DFT results

- Ag5Cu (P-3m1), Pt substituting for Cu, 1 in 4: r²SCAN lattice parameter along the a axis 2.864 Å, unit-cell edge length c 13.93 Å, avg. dopant–NN distance (12 neighbors) 2.811 Å, ΔV/V (per-atom volumes) 0.608 %
- MoN3Ta2 (P-6m2, hexagonal): r²SCAN lattice parameter along the a axis 2.923 Å, unit-cell edge length c 8.564 Å, mass density 13.10 g cm⁻³, avg. NN distance rNN 2.207 Å, closest atom–atom distance 2.203 Å
- O6Ta2V (C2/m, monoclinic): HSE06 lattice parameter along the a axis 9.880 Å, b-axis lattice constant 3.745 Å, unit-cell edge length c 6.824 Å
- In3Se4 (R-3m, rhombohedral), Mn incorporated on the In sublattice (Mn_In) (3-fold site), substitution level 1/12: r²SCAN+D3(BJ) lattice parameter along the a axis 3.985 Å, unit-cell edge length c 38.08 Å, avg. dopant–NN distance (3 neighbors) 2.561 Å, ΔV/V (per-atom volumes) -1.025 %
- AuPO4 (C2/c): r²SCAN lattice parameter along the a axis 7.750 Å, b-axis lattice constant 5.684 Å, unit-cell edge length c 7.747 Å, mass density 5.731 g cm⁻³, avg. NN distance rNN 1.616 Å, lattice parameter β (conventional cell) 97.56 °
- Pt2S5SeTi (P3m1, trigonal), In incorporated on the Pt sublattice (In_Pt) (site 2 of 2), In doping level: 12.5%: r²SCAN+D3(BJ) lattice parameter along the a axis 3.549 Å, unit-cell edge length c 15.97 Å, avg. dopant–NN distance (6 neighbors) 2.558 Å, ΔV/V (per-atom volumes) -0.319 %
- orthorhombic calcium hafnate: r²SCAN lattice parameter along the a axis 5.733 Å, b-axis lattice constant 7.966 Å, unit-cell edge length c 5.557 Å; vs experiment: a = 5.733, b = 7.98, c = 5.57 Å (powder, X-ray diffraction, on the paper's own axes)
- Ba3Ca (C2/m): r²SCAN lattice parameter along the a axis 8.787 Å, b-axis lattice constant 8.793 Å, unit-cell edge length c 13.26 Å
- Au4Hf2Sn4Zr (Fmm2, orthorhombic): r²SCAN lattice parameter along the a axis 9.112 Å, b-axis lattice constant 9.113 Å, unit-cell edge length c 12.77 Å
- ZrTa2Nb3 (P4/mmm): r²SCAN lattice parameter along the a axis 3.335 Å, unit-cell edge length c 10.15 Å, mass density 10.76 g cm⁻³, avg. NN distance rNN 2.863 Å, closest atom–atom distance 2.822 Å
- BaZnAl3 (I4mm), Cd substituting for Al (5-fold site), 1 in 15: r²SCAN lattice parameter along the a axis 4.461 Å, unit-cell edge length c 11.56 Å, avg. dopant–NN distance (5 neighbors) 2.811 Å, ΔV/V (per-atom volumes) 1.233 %
- Se8Sn3Te (R-3m, rhombohedral): r²SCAN+D3(BJ) lattice parameter along the a axis 7.702 Å, unit-cell edge length c 18.88 Å, mass density 5.730 g cm⁻³, avg. NN distance rNN 2.723 Å, mean interlayer spacing ⟨d⟩ 6.293 Å
- InMg5Zn2 (Fmmm, orthorhombic): r²SCAN (remark: doubtful: the k-mesh, or the interpolation on it, may be too coarse) lattice parameter along the a axis 9.908 Å, b-axis lattice constant 10.23 Å
- Ga4Ir3Pt (P4/mmm, tetragonal), Hg incorporated on the Ga sublattice (Hg_Ga) (14-fold site), substitution level 1/16: r²SCAN lattice parameter along the a axis 2.914 Å, unit-cell edge length c 13.52 Å, avg. dopant–NN distance (14 neighbors) 2.879 Å, ΔV/V (per-atom volumes) 1.545 %
- ordered ScP0.25As0.25Sb0.5 (P2/m, monoclinic), Se incorporated on the As sublattice (Se_As), substitution level 1/4: r²SCAN lattice parameter along the a axis 6.853 Å, b-axis lattice constant 3.956 Å, unit-cell edge length c 6.984 Å, avg. dopant–NN distance (6 neighbors) 2.792 Å, ΔV/V (per-atom volumes) -0.004 %
- Ga2Al3P5 (C2): HSE06 lattice parameter along the a axis 12.23 Å, b-axis lattice constant 5.465 Å, unit-cell edge length c 8.644 Å, mass density 3.052 g cm⁻³, avg. NN distance rNN 2.366 Å, lattice parameter β (conventional cell) 135.0 °